When RbPCl3F (space group P1, triclinic) is calculated with SCAN0, the computed band gap is 5.7 eV.
When Ba2Ca2Sb2O (space group I4/mmm, tetragonal) is calculated with r²SCAN, the computed band gap is 0.8 eV.
We ran DD-r2SCANH on CsAgI2 (space group P4/nmm, tetragonal) and found that its computed band gap is 3.6 eV.
We ran PBEsol+SOC on ordered Sn0.125Ge0.125Si0.75 (space group Pm, monoclinic) (shear strain of +2.25% between the [100] and [001] directions) and found that its computed band gap is 0.0 eV.
When Ba2BiTaO6 (space group C2/m) (+3% biaxial strain in the (100) plane, other dimensions held) is calculated with DD-RSH-CAM, the computed band gap is 4.3 eV. Measurements on Ba2BiTaO6 (R-3) find a band gap of 3.2 eV (film, 40 nm, optical absorption).
We ran HSE06 on V4Co4SiGe3 (space group P-43m) (at 8 GPa) and found that its computed band gap is 1.6 eV.
We ran PBEsol+D3(BJ) on Zn4S2SeTe (space group I-42m) and found that its computed band gap is 1.2 eV.
We ran rev-vdW-DF2 on TiMoS2Te2 (space group P3m1, trigonal) (shear strain of +1.5% between the [11-20] and [0001] directions) and found that its computed band gap is 0.0 eV.
We ran HSE06 on Li3LaSb2 (space group P-3m1, trigonal) and found that its computed band gap is 0.4 eV.
We ran WC on LiMgLaPd2 (space group I-4m2, tetragonal) (ε_[100] = +1.6%, uniaxial) and found that its computed band gap is 0.0 eV.
We ran HSE06 on Ta2MoGa (space group P4/mmm, tetragonal) and found that its computed band gap is 0.0 eV.
When Al8P7As (space group F-43m) is calculated with HISS, the computed band gap is 2.4 eV.